DFT results

Compound & Space group & Method & Result & experiment \\
\hline
GdCoGa & Pnma & r2SCAN meta-GGA & V/N 18.4 A^3/atom & volume 18.45 Å³/atom (diffraction) \\
lithium trifluoroberyllate & Ibam & HSE06 hybrid DFT & calculated energy gap 9.79 eV & - \\